First-principles data

TiWGe in P-62m, at 6 GPa | DFT (PBE) | volume per atom: 15.4 A^3/atom
Zn3CdS2Se2 in R3m, under biaxial strain of +1.2% in the (11-20) plane | r2SCAN meta-GGA | volume per atom: 22.9 A^3/atom
HgZnSe2 in P3m1, +1% biaxial strain in the (0001) plane | Stillinger-Weber (force field) | volume per atom: 25.6 A^3/atom
In2Cu2S3Se in C2 | vdW-DF-C09 | volume per atom: 22.0 A^3/atom
Ba2CaV3O9 in C2/m | PBE+U | volume per atom: 13.6 A^3/atom
rock-salt PbTe in Fm-3m, -1.5% biaxial strain in the (110) plane | DFT (PBE) | volume per atom: 34.6 A^3/atom; vs observed: unstrained PbTe (Fm-3m): volume = 33.73 Å³/atom (diffraction)
Au2BiSbS4 in Cc, +0.5% uniaxial strain along [001] | DFT (PBE) | volume per atom: 34.0 A^3/atom
BiNaCs2F6 in Fm-3m | DFT-LDA | volume per atom: 17.8 A^3/atom; vs observed: volume = 19.40 Å³/atom (diffraction)